DFT results

- Pt<sub>3</sub>Pd<sub>2</sub>Cu [#164], at 3 GPa: DFT (LDA) mean atomic volume 13.8 Å³/atom
- La3LuBiSb3 [Amm2]: DFT-r2SCAN density of states N(E) averaged over approximately E<sub>F</sub> ± 0.2 eV 0.091 states/eV per atom
- ZrMg<sub>2</sub>Ga [#139]: PET-OMat-S (machine-learned potential) E<sub>f</sub> -0.10 eV per atom
- TaMnIr<sub>2</sub> [#47], at 8 GPa: DFT-PBEsol (remark: not the ground state) density of states N(E) averaged over approximately E<sub>F</sub> ± 0.4 eV 0.820 states/eV per atom, max. atomic spin moment m<sub>s</sub> 1.846 Bohr magnetons
- D03 Fe<sub>3</sub>Al, -2% biaxial strain parallel to (111): PBEsol+SOC density of states N(E) averaged over approximately E<sub>F</sub> ± 0.2 eV 0.937 states/eV per atom, max. atomic spin moment m<sub>s</sub> 2.234 Bohr magnetons, largest absolute orbital contribution to an atom's magnetic moment 0.051 Bohr magnetons [measured: unstrained Fe3Al (Fm-3m): ordered moment = 1.46 μB (for Fe, Fe II site, average)]
- FePt2Ni [P4/mmm]: DFT-PBEsol density of states N(E) averaged over approximately E<sub>F</sub> ± 0.2 eV 0.890 states/eV per atom, avg. Fermi velocity v<sub>F</sub> 3.246 10⁵ m/s, spin polarisation of the electronic states near the Fermi level -54.50 %, max. atomic spin moment m<sub>s</sub> 3.167 Bohr magnetons
- ludlockite PbFe<sub>4</sub>As<sub>10</sub>O<sub>22</sub>, +0.5% biaxial strain parallel to (001): r2SCAN+rVV10 (remark: not the ground state) mean atomic volume 14.7 Å³/atom [measured: unstrained PbFe4As10O22 (P-1): volume = 15.02 Å³/atom (diffraction)]
- Al<sub>3</sub>Mo<sub>2</sub>Cu [#123], -1% biaxial strain parallel to (001): TASK density of states N(E) averaged over approximately E<sub>F</sub> ± 0.2 eV 0.432 states/eV per atom
- KRb3Li4Te4 [I4mm], -1.5% biaxial strain in the (001) plane, other dimensions held: PET-MAD-S 1.6+D3(BJ) (machine-learned potential) energy difference ΔE with respect to the unstrained lattice 2.253 meV/atom, average in-plane stress (tensile positive) -0.810 GPa
- Co2SiGe [P21], on the lattice of Ru2SiGe: DFT-PBEsol elastic-constant Debye temperature T<sub>D</sub> 355.8 K
- RhPtNiGa [#216], +2.25% biaxial strain parallel to (110): DFT (LDA) mean atomic volume 13.1 Å³/atom
- UPtGa [P-62m]: DFT-PBEsol net spin moment 0.68 μB/atom [measured: saturation moment per atom = 0.4 μB (Fe2P type, polycrystal, 4.2 K, spontaneous moment)]